Calculations on CdZnO2 (P3m1, no. 156) with HSE03 yield a calculated widest gap near the Fermi level of 0.915 eV and a calculated gap between filled and empty levels of 0.915 eV.
Calculations on InGaO3 (11-20) (R3c, no. 161) (7.9 Å film) with GGA-PBEsol yield a mean distance to the nearest neighbour of 1.939 Å, a distance between the film's outermost nuclei of 6.938 Å and a shortest distance between two atoms of 1.857 Å.
Calculations on the (001) surface of BaCO3 (Pnma) (17.7 Å film) with GGA-PBE yield an ionization energy of 4.09 eV.
Calculations on a neutral O vacancy in Rh2O3 (R-3c) (40-atom cell) with r2SCAN meta-GGA yield a mean outward shift of the defect site's first shell of neighbours of -0.078 Å and a largest shift of a host atom of 0.109 Å.
With HSE06@PBE, we obtain for SnGeSi4N8 (Pm, no. 6) a calculated widest gap near the Fermi level of 4.079 eV and a calculated gap between filled and empty levels of 4.079 eV.
With GGA-PBEsol, we obtain for F_O (next to 1 Si and 2 Ti) in TiSiO4 (titanium orthosilicate) (Cmmm, no. 65) (25% F) (remark: doubtful) a change in volume per atom of 5.219 %.
With r²SCAN+rVV10, we obtain for a 2D sheet of molysite (iron trichloride) (1 layer) (remark: not the ground state) a magnetic moment of 1.25 μB per atom.
With r2SCAN meta-GGA, we obtain for NiNbO4 (001) (P2/c, no. 13) (9.9 Å film) an electron affinity of 6.98 eV.
With HSE03, we obtain for HfZrTi2O8 (Imm2, no. 44) a calculated smallest direct gap of 3.797 eV.
With GGA-PBEsol, we obtain for a (001) slab of InSe (indium(II) selenide) (Pnnm, no. 58) (10.3 Å film) an electron affinity of 4.82 eV. Experiment gives InSe (layered, R3m) an electron affinity of 4.45 eV (few layers).
With r2SCAN meta-GGA, we obtain for a (111) surface slab of HfIr3 (about 9 Å thick, with V for the outermost Hf) a density of states within about 0.2 eV of the Fermi level of 1.069 states/eV per atom.
With PET-OMAD-S (machine-learned potential), we obtain for the (100) surface of PbSiGe2 (Pmn21) (8.4 Å film) a surface energy of 0.81 J/m².
Calculations on PtSn4-type IrSn4 (110) (5.6 Å film) with r2SCAN meta-GGA yield a density of states within about 0.2 eV of the Fermi level of 0.503 states/eV per atom.
With GGA-PBEsol, we obtain for In substituting for Si (site 3 of 4) in SnSi4C5 (R3m) (1 in 16) (remark: doubtful: the moment doesn't fit the electron count, so bands are partly filled on this k-mesh) a net spin moment of the cell of 0.556 μB and a largest spin moment on one atom of 0.070 μB.
Calculations on Ta2O5 (Cmmm) with PW91 (remark: doubtful: it includes the strain energy of another functional's geometry) yield a formation energy of -2.94 eV per atom. Measurements on Ta2O5 (β) find a formation enthalpy of -489 kcal/mol (powder, 298.15 K, combustion bomb calorimetry).
Calculations on As_Te in Cd2SeTe (P3m1, no. 156) (1 in 9) with GGA-PBEsol yield a lattice constant a of 4.410 Å, a lattice constant c of 7.299 Å, a mean distance from the doped site to its 4 nearest neighbours of 2.573 Å and a change in volume per atom of -1.401 %.
With DFT-LDA, we obtain for Co2FeSi (Fm-3m) a largest spin moment on one atom of 2.711 μB. Measurements on it find an ordered moment of 2.6 μB (L2_1 full Heusler, for Fe, 300 K, XMCD at L2).
With GGA-PBE, we obtain for Ge_Si in fluorite-type cobalt disilicide (Fm-3m, no. 225) (1 in 16) a substitution energy of 0.68 eV.
With GGA-PBE, we obtain for YTeF (100) (P4/nmm, no. 129) (6.1 Å film) a surface energy of 0.55 J/m².
Calculations on the (010) surface of orthorhombic PtSi (Pnma) (7.3 Å film) with GGA-PBE yield a density of states within about 0.2 eV of the Fermi level of 0.399 states/eV per atom.
Calculations on HfZrGe2O8 (I-4, no. 82) with MACE-MPA-0 (machine-learned potential) yield a volume of 10.7 Å³ per atom.
With optB88-vdW, we obtain for NaLiSi4N6 (Cm) a formation energy of -1.35 eV per atom.
With r2SCAN meta-GGA, we obtain for GaBAl6P8 (P1) a volume of 19.2 Å³ per atom.
Calculations on YNi5 (P6/mmm) with r2SCAN meta-GGA yield a density of states within about 0.4 eV of the Fermi level of 0.875 states/eV per atom, a spin polarisation near the Fermi level of -47.51 % and a largest spin moment on one atom of 0.453 μB.